{"compound": "L12 ScPd₃", "space_group": "#221", "method": "DFT (r2SCAN)", "remark": "without LO-TO splitting", "highest phonon wavenumber at q = 0 (without LO–TO splitting) [cm^-1]": 208}
{"compound": "europium oxide (EuO)", "space_group": "#225", "system": "-0.5% uniaxial strain along [111]", "method": "PBE+U", "remark": "doubtful: the result may owe much to the strain of another method's geometry", "theoretical bandgap energy [eV]": 0.00, "measured": "unstrained EuO (Fm-3m): band gap = 1.15 eV"}
{"compound": "hafnium cobalt silicide (Hf₃Co₂Si₃)", "space_group": "#63", "system": "-1% biaxial strain in the (001) plane", "method": "PW91", "electronic DOS in a window of about ±0.4 eV centered on the Fermi energy [states/eV per atom]": 0.711}
{"compound": "InGa5N6", "space_group": "Cm", "system": "-0.5% biaxial strain in the (001) plane", "method": "DFT (PBEsol)", "lattice parameter a [angstrom]": 11.90, "unit cell dimension b [angstrom]": 3.216, "c-axis lattice parameter [angstrom]": 7.748, "D_calc [g cm⁻³]": 6.355, "mean NN distance [angstrom]": 1.954, "smallest first-neighbour distance of nitrogen [angstrom]": 1.915}
{"compound": "calcium selenide (CaSe₂)", "space_group": "#139", "system": "+3% uniaxial strain along [001]", "method": "rVV10", "volume [A^3/atom]": 27.6}
{"compound": "scandium indium gallium oxide (ScIn₂GaO₆)", "space_group": "#146", "system": "+1.5% biaxial strain in the (0001) plane", "method": "DFT (PBE)", "lattice parameter a [angstrom]": 5.472, "c-axis lattice parameter [angstrom]": 14.19, "D_calc [g cm⁻³]": 5.963, "mean NN distance [angstrom]": 2.065, "smallest first-neighbour distance of oxygen [angstrom]": 2.002, "longest O bond length in the first coordination shell [angstrom]": 2.305}
{"compound": "SnGeS₃Se", "space_group": "#46", "method": "DFT (PBE)", "volume [A^3/atom]": 23.5}
{"compound": "Ag₂Al₂SeS₃", "space_group": "#5", "system": "-3% biaxial strain in the (001) plane", "method": "HSE06@PBE", "theoretical bandgap energy [eV]": 2.98}
{"compound": "bcc Co", "method": "DFT (LDA)", "volume [A^3/atom]": 10.3, "measured": "Co (Fm-3m): volume = 11.17 Å³/atom (diffraction)"}
{"compound": "tantalum niobium carbide (TaNbC₂)", "space_group": "#123", "method": "PET-OMat-S (machine-learned potential)", "G_VRH [GPa]": 166.9, "E_VRH [GPa]": 422.6, "C11 [GPa]": 511.5, "C12 [GPa]": 248.2, "C13 [GPa]": 141.2, "C33 [GPa]": 619.7}
{"compound": "intermetallic Cu₂AuSn", "space_group": "#216", "method": "RPBE", "electronic DOS in a window of about ±0.2 eV centered on the Fermi energy [states/eV per atom]": 0.235, "Fermi velocity averaged over the Fermi surface [10⁵ m/s]": 11.12}
{"compound": "intermetallic Li₂IrCd", "space_group": "#216", "method": "PET-OMAD-S (machine-learned potential)", "G_VRH [GPa]": 15.81, "E_VRH [GPa]": 44.70, "C11 [GPa]": 88.62, "C12 [GPa]": 85.70, "C44 [GPa]": 45.91, "isotropic Poisson ratio (VRH)": 0.414}
{"compound": "alpha-Si3N4", "space_group": "P31c", "system": "+2.4% biaxial strain in the (10-10) plane, other dimensions held", "method": "GFN1-xTB (tight binding)", "remark": "doubtful", "hole effective mass (harmonic mean over directions) [m_e]": 3.236}
{"compound": "wurtzite BN", "method": "PBE+D3(BJ)", "remark": "without LO-TO splitting", "highest phonon wavenumber at q = 0 (without LO–TO splitting) [cm^-1]": 1121, "measured": "BN (hexagonal, AA' stacking, P63/mmc): highest zone-centre phonon = 1366 cm⁻¹ (Raman spectroscopy)"}
{"compound": "vanadium niobium oxide (VNbO₄)", "space_group": "#119", "system": "-2.25% uniaxial strain along [001]", "method": "DFT (PBE)", "volume [A^3/atom]": 12.2}
{"compound": "TaRuCN", "space_group": "#156", "method": "DFT (r2SCAN)", "D_calc [g cm⁻³]": 12.07, "mean NN distance [angstrom]": 2.119, "lattice parameter a [angstrom]": 2.944, "c-axis lattice parameter [angstrom]": 16.93, "average nearest-neighbor distance at the 6-coordinate Ru site [angstrom]": 2.188}
{"compound": "RuCo2NiSi8", "space_group": "Cm", "system": "+1.5% shear strain between [010] and [001]", "method": "DFT (PBE)", "mean NN distance [angstrom]": 2.327, "smallest first-neighbour distance of nickel [angstrom]": 2.346, "longest Ni bond length in the first coordination shell [angstrom]": 2.394}
{"compound": "BaAl2TiO6", "space_group": "R32", "method": "hybrid DFT (HSE06)", "theoretical bandgap energy [eV]": 2.80}
{"compound": "Sn2Cd2SSe3", "space_group": "Pm", "system": "at 2 GPa", "method": "optB88-vdW", "volume [A^3/atom]": 25.1}
{"compound": "tin molybdenum selenide (SnMoSe₄)", "space_group": "#156", "method": "MS2", "remark": "doubtful", "electronic DOS in a window of about ±0.2 eV centered on the Fermi energy [states/eV per atom]": 0.257}
{"compound": "Ta2Si", "space_group": "I4/mcm", "system": "+2% biaxial strain in the (100) plane", "method": "DFT (LDA)", "minimum optical phonon frequency ω_min at the Γ point (imaginary modes negative) [cm^-1]": 97.74}
{"compound": "Ca₃Ag₃PSb₂", "space_group": "#174", "method": "PET-OMat-S (machine-learned potential)", "C44 [GPa]": 32.94, "isotropic Poisson ratio (VRH)": 0.268, "aggregate compressional wave velocity V_P [km/s]": 4.061, "polycrystalline shear wave velocity [km/s]": 2.287, "Debye temperature Θ_D from the average sound velocity [K]": 264.3}
{"compound": "Sc5GaN6", "space_group": "C2/m", "method": "DFT (r2SCAN)", "theoretical smallest valence-to-conduction band gap at the same k-point [eV]": 0.860}
{"compound": "tantalum niobium oxide (Ta₃NbO₁₀)", "space_group": "#6", "method": "DFT (PBE)", "conduction-band effective mass [m_e]": 0.57}
{"compound": "lanthanum scandium bismuth oxide (LaSc₂BiO₆)", "space_group": "#146", "method": "r2SCAN+D3(BJ)-ATM", "C13 [GPa]": 71.13, "C33 [GPa]": 160.2, "C44 [GPa]": 68.17}
{"compound": "titanium platinum nickel silicide (Ti₄PtNi₃Si₄)", "space_group": "#6", "system": "+2.4% biaxial strain in the (001) plane", "method": "DFT (PBEsol)", "remark": "doubtful: the average over energy may be far from the value at the Fermi level itself, and can even change the other way", "electronic DOS in a window of about ±0.4 eV centered on the Fermi energy [states/eV per atom]": 0.555}
{"compound": "Li₂Co₅Si₄O₁₄", "space_group": "#2", "method": "DFT (r2SCAN)", "largest local magnetic moment (spin contribution) [μB]": 2.710}
{"compound": "strontium magnesium chloride (SrMgCl₄)", "space_group": "#123", "method": "PBE+D4", "theoretical bandgap energy [eV]": 3.09}
{"compound": "gold oxide (AuO₂)", "space_group": "#63", "system": "+1.6% uniaxial strain along [100], other dimensions held", "method": "PBE+D4", "electronic DOS in a window of about ±0.2 eV centered on the Fermi energy [states/eV per atom]": 0.778}
{"compound": "Ge₂N₂O", "space_group": "#44", "method": "DFT (PBEsol)", "static dielectric constant κ": 7.9}
{"compound": "W", "space_group": "Im-3m", "method": "rev-vdW-DF2", "electronic DOS in a window of about ±0.2 eV centered on the Fermi energy [states/eV per atom]": 0.452, "Fermi velocity averaged over the Fermi surface [10⁵ m/s]": 8.247, "direction-averaged Drude plasma frequency [eV]": 7.778, "directionally averaged resistivity–mean free path product [10⁻¹⁶ Ω m²]": 7.954, "measured": "plasma energy = 6.41 eV (Drude fit by eye to infrared optical constants); W (Im-3m): product of resistivity and mean free path = 10.1 10⁻¹⁶ Ω m² (film, by Fuchs' model, Fuchs-Sondheimer fit of resistivity against thickness)"}
{"compound": "cadmium indium gallium selenide (CdInGaSe₄)", "space_group": "#16", "method": "DFT (PBEsol)", "volume [A^3/atom]": 26.8}